{"formula": "SrInSiH", "sg": "No. 156", "xc": "B3PW91", "calculated direct gap Eg,dir [eV]": 2.134}
{"formula": "MgO", "sg": "Pm-3m", "expt.": "MgO (Fm-3m): band gap = 8.0 eV (probably optical gap)", "xc": "r2SCAN meta-GGA", "calculated direct gap Eg,dir [eV]": 4.591}
{"formula": "InAlGa2TeSe3", "sg": "No. 8", "case": "-0.8% (100) biaxial strain", "xc": "B1WC", "calculated direct gap Eg,dir [eV]": 1.604}
{"formula": "In2Al2PAs3", "sg": "P-4m2", "case": "-1% biaxial strain in the (110) plane", "xc": "rev-vdW-DF2", "calculated direct gap Eg,dir [eV]": 0.654}
{"formula": "GaAl3P3N", "sg": "No. 38", "xc": "N12-SX", "calculated direct gap Eg,dir [eV]": 0.457}
{"formula": "Cs2AcLaSeS3", "sg": "No. 6", "xc": "DFT-LDA", "calculated direct gap Eg,dir [eV]": 2.276}
{"formula": "cubic calcium metagermanate perovskite", "xc": "DFT-LDA", "calculated direct gap Eg,dir [eV]": 2.275}
{"formula": "magnesium silver phosphide MgAgP", "sg": "No. 129", "xc": "r2SCANh", "calculated direct gap Eg,dir [eV]": 0.437}
{"formula": "W2Se3Te", "sg": "P3m1", "case": "-1.5% biaxial strain in the (0001) plane", "xc": "GW (G₀W₀@PBEsol)", "calculated direct gap Eg,dir [eV]": 1.731}
{"formula": "rubidium palladium mercury chloride Rb2PdHg2Cl8", "sg": "No. 12", "xc": "r2SCAN meta-GGA", "calculated direct gap Eg,dir [eV]": 2.041}
{"formula": "HgSb2Se2Cl2", "sg": "No. 12", "case": "+0.8% (001) biaxial strain", "xc": "HSE06 hybrid DFT", "calculated direct gap Eg,dir [eV]": 1.454}
{"formula": "ordered PbS0.8Se0.2", "sg": "No. 160", "xc": "revPBE0", "calculated direct gap Eg,dir [eV]": 3.301}
{"formula": "lithium zinc nitride Li4ZnN2", "sg": "No. 166", "xc": "DFT (PBEsol)", "calculated direct gap Eg,dir [eV]": 2.037}
{"formula": "BaBiBS4", "sg": "No. 12", "expt.": "band gap = 2.34 eV (experimental value quoted from Geng et al.)", "xc": "HSE06 hybrid DFT", "calculated direct gap Eg,dir [eV]": 2.957}
{"formula": "strontium nickel fluoride SrNiF6", "sg": "No. 148", "case": "constrained to the CaNiF6 lattice", "xc": "HSE06 hybrid DFT", "calculated direct gap Eg,dir [eV]": 4.401}
{"formula": "ferroelectric lithium metatantalate", "case": "at 10 gigapascals", "expt.": "LiTaO3 (R3c) at ambient pressure: smallest direct gap = 4.9 eV (298 K)", "xc": "optPBE-vdW", "calculated direct gap Eg,dir [eV]": 3.995}
{"formula": "scandium indium aluminum nitride ScInAlN3", "sg": "No. 156", "xc": "DFT-LDA", "calculated direct gap Eg,dir [eV]": 2.182}
{"formula": "ordered CdS0.5Te0.5", "sg": "No. 115", "case": "ε_[100] = +2.4%, uniaxial", "xc": "HSE06 hybrid DFT", "calculated direct gap Eg,dir [eV]": 1.327}
{"formula": "HfZr3SSe7", "sg": "P3m1", "xc": "revPBE0", "calculated direct gap Eg,dir [eV]": 2.423}
{"formula": "Cu2ZnZrS2Te2", "sg": "No. 42", "case": "at 4 gigapascals", "xc": "HISS", "calculated direct gap Eg,dir [eV]": 2.099}
{"formula": "cesium strontium thallium iodide CsSrTlI6", "sg": "No. 149", "case": "constrained to the CsSrInI6 lattice", "xc": "rSCAN", "calculated direct gap Eg,dir [eV]": 1.310}
{"formula": "LiAsCO", "sg": "No. 63", "xc": "HSE06+D3(BJ)", "calculated direct gap Eg,dir [eV]": 2.977, "hole conductivity effective mass (directional harmonic mean) [mₑ]": 0.660, "polycrystalline shear modulus in the Voigt-Reuss-Hill approximation [GPa]": 7.23, "Young's modulus (Voigt–Reuss–Hill average) [GPa]": 19.90, "Hill-averaged Poisson ratio": 0.377}
{"formula": "lithium scandium tin oxide LiScSn2O6", "sg": "No. 146", "case": "+2.4% [0001] uniaxial strain, lateral dimensions fixed", "xc": "HSE06 hybrid DFT", "calculated direct gap Eg,dir [eV]": 4.253, "E(ε) − E(0) [meV atom⁻¹]": 4.979, "σ (uniaxial, tension positive) [GPa]": 5.731}
{"formula": "dilanthanum trisulfide (La2S3)", "sg": "No. 164", "expt.": "La2S3 (γ, Th3P4-defect structure, I-43d): optical gap = 2.9 eV", "xc": "HSE06 hybrid DFT", "calculated direct gap Eg,dir [eV]": 3.155}
{"formula": "indium aluminum phosphide InAl5P6", "sg": "No. 146", "xc": "HSE06 hybrid DFT", "calculated direct gap Eg,dir [eV]": 2.933}
{"formula": "CuSiSbS", "sg": "No. 160", "case": "constrained to the CuSiAsS lattice", "xc": "DFT (PBEsol)", "remark": "doubtful: the gap is so narrow that the bands may be crossed or inverted", "calculated direct gap Eg,dir [eV]": 0.963}
{"formula": "barium iridium rhodium oxide BaIrRhO6", "sg": "No. 149", "case": "ε_[0001] = -1%, uniaxial", "xc": "HISS+SOC", "remark": "doubtful", "calculated direct gap Eg,dir [eV]": 0.467}
{"formula": "BaNb2O6", "sg": "C2/m", "case": "-0.8% uniaxial strain along [001]", "expt.": "unstrained BaNb2O6 (C2221): band gap = 3.84 eV (powder, diffuse reflectance)", "xc": "HLE17", "calculated direct gap Eg,dir [eV]": 3.848}
{"formula": "Ti3N4", "sg": "R-3m", "xc": "HSEsol", "calculated direct gap Eg,dir [eV]": 0.484}
{"formula": "Au2Ga2S3Se", "sg": "No. 5", "xc": "HISS", "calculated direct gap Eg,dir [eV]": 2.092, "hole conductivity effective mass (directional harmonic mean) [mₑ]": 0.476}
{"formula": "ordered Zr0.75Ti0.25S2", "sg": "No. 166", "xc": "HISS+SOC", "calculated direct gap Eg,dir [eV]": 1.646}
{"formula": "Sn4TiS4Se6", "sg": "No. 156", "case": "at 2 gigapascals", "xc": "CAM-B3LYP", "calculated direct gap Eg,dir [eV]": 3.595}